[r2SCAN] HfTiNb2N4 (space group P2/m): cell parameter a = 5.365 angstrom, lattice parameter b = 3.096 angstrom, unit cell dimension c = 5.432 angstrom, density = 9.124 g/cm³, average nearest-neighbour interatomic distance = 2.172 angstrom, conventional unit cell angle β = 109.2 deg
[r2SCAN+D3(BJ)] Al2SeS, free-standing 2D crystal, bilayer, parallel stacking, Se above a hollow site: IP = 6.0 eV
[PBE] PbFCl-type BaFI (remark: doubtful): orientationally averaged effective hole mass (harmonic average) = 0.885 m_0
[PBEsol] MoSe2, sheet, two layers, parallel, Se over Mo (remark: doubtful): IP = 5.1 eV
[rev-vdW-DF2] NbSTe (space group R3m): density of states within about 0.4 eV of the Fermi energy = 0.757 states/eV per atom
[PET-MAD-S 1.6 (machine-learned potential)] ThNCl (space group P4/nmm): heat of formation = -2.5 eV atom⁻¹
[PBE] InAlSb2 (space group R3m): density = 4.815 g/cm³, average nearest-neighbour interatomic distance = 2.740 angstrom, cell parameter a = 4.545 angstrom, unit cell dimension c = 22.29 angstrom, mean Sb–neighbor distance (4 nearest neighbors) = 2.785 angstrom
[PBEsol] InAlO3 (space group P63/mmc): volume = 11 Å^3/atom
[r2SCAN] Pt3PdSi2Ge2 (space group Pm), m/n superlattice, m = 1, n = 1: volume = 16 Å^3/atom
[r2SCAN] Pd2SiGe (space group Pmc21), 1 + 1 superlattice: density of states within about 0.4 eV of the Fermi energy = 0.252 states/eV per atom
[LDA] titanium(IV) selenide, free-standing 2D crystal: density of states within about 0.2 eV of the Fermi energy = 0.317 states/eV per atom
[optB88-vdW] SbAsSSeI2 (space group Pm), m/n superlattice, m = 1, n = 1: orientationally averaged effective hole mass (harmonic average) = 1.018 m_0
[PBEsol] CsKPtC2 (space group P2/m), m/n superlattice, m = 1, n = 1: orientationally averaged effective hole mass (harmonic average) = 0.378 m_0
[PBEsol] MnNi3Zn4 (space group P4/mmm): density of states within about 0.4 eV of the Fermi energy = 0.489 states/eV per atom, electron spin polarization in an energy window around E_F = -24.07 %, maximum local spin moment = 2.807 Bohr magnetons
[rev-vdW-DF2] PbGeZn2O4 (space group P4mm), 1 + 1 superlattice: volume = 16 Å^3/atom
[PBEsol] TaCuS2 (space group P63mc): theoretical band gap E_g = 0.0 eV
[PBEsol] Ti2InN MAX phase: heat of formation = -1.2 eV atom⁻¹
[PBEsol] SnSiO4 (space group F-43m): heat of formation = -2.0 eV atom⁻¹
[PBEsol] Mn3Fe3Ge2 (space group P-6m2): density of states within about 0.4 eV of the Fermi energy = 0.996 states/eV per atom, electron spin polarization in an energy window around E_F = 6.27 %, maximum local spin moment = 1.663 Bohr magnetons
[LDA] HfTiSiGe (space group Pm): heat of formation = -0.8 eV atom⁻¹
[PBEsol] 2H-CuGaO2 (space group P63/mmc) (remark: doubtful): orientationally averaged effective hole mass (harmonic average) = 3.422 m_0
[PBEsol] tantalum(IV) carbide (space group P63mc): volume = 14 Å^3/atom [experiment: TaC (Fm-3m): volume 11.04 Å³/atom (diffraction)]
[PBEsol] HfZrV2Si2Ge2 (space group Pmm2), 1 + 1 superlattice: mean Hf–neighbor distance (10 nearest neighbors) = 2.792 angstrom
[PBEsol] HfZrPd2Sn2 (space group P-4m2), m/n superlattice, m = 1, n = 1 (remark: doubtful): average electron effective mass = 0.51 m_0